{"compound": "SnAl5CaBa4", "space_group": "P-6m2", "system": "substitutional bismuth impurity at the tin site (Bi_Sn), substituted fraction x = 1/4", "method": "r²SCAN", "average DOS within approximately ±0.4 eV of the Fermi level [states/eV per atom]": 0.290}
{"compound": "TaMo2TiS8", "space_group": "P-6m2", "method": "HSE06", "remark": "doubtful: the cells may be in different spin or electronic states, so their differences needn't come from the stated change", "average DOS within approximately ±0.4 eV of the Fermi level [states/eV per atom]": 0.218}
{"compound": "Mg3RhPt2", "space_group": "P-3m1", "system": "neutral Pt vacancy (site 2 of 3), 48-atom cell", "method": "r2SCAN+SOC", "average DOS within approximately ±0.4 eV of the Fermi level [states/eV per atom]": 0.264}
{"compound": "DyIr2Si2", "space_group": "I4/mmm", "method": "PBEsol", "average DOS within approximately ±0.4 eV of the Fermi level [states/eV per atom]": 1.107, "spin polarization P close to the Fermi level [%]": -71.74, "max. atomic spin moment ms [μB]": 4.705, "experiment": "ordered moment 10 μB (for Dy, neutron diffraction and Mössbauer study)"}